DFT results

Q: What does HSE06+D3 give for tetragonal Al2GeTe (I-42d)?
A: The calculated least direct gap is 1.56 eV, the density is 4.10 g/cm³ and the energy above competing phases is 25 meV/atom.

Q: What does HSE06 hybrid DFT give for Li2AuTaTe4 (P-42m)?
A: The calculated least direct gap is 2.23 eV.

Q: What does HSE06 hybrid DFT give for orthorhombic ZnGa2GeN4 (Pmn21)?
A: The calculated least direct gap is 3.24 eV, the calculated band gap with spin-orbit coupling is 3.24 eV, the density is 6.09 g/cm³ and the energy above competing phases is -1 meV/atom.
Experiment gives ZnGa2GeN4 (alloy, P63mc) a band gap of 3.02 eV.

Q: What does HSE06 hybrid DFT give for tetragonal Zn2GeSiAs4 (I-42m)?
A: The calculated least direct gap is 0.61 eV.

Q: What does HSE06 hybrid DFT give for BeTe (P63mc)?
A: The calculated least direct gap is 3.73 eV.
Experimentally, BeTe (F-43m) has a smallest direct gap of 4.1 eV (298 K).

Task: estimate the HSE06 hybrid DFT result for trigonal In5Ga2N7 (P31).
Answer: calculated least direct gap 1.01 eV

Q: What does HSE06 hybrid DFT give for rhombohedral BeSn(BO3)2 (R-3)?
A: The calculated least direct gap is 5.90 eV, the density is 4.83 g/cm³ and the energy above competing phases is 184 meV/atom.

Task: estimate the HSE06 hybrid DFT result for trigonal Li3Ba2NbP4 (P-3m1).
Answer: calculated least direct gap 0.79 eV, density 3.51 g/cm³ and energy above competing phases 85 meV/atom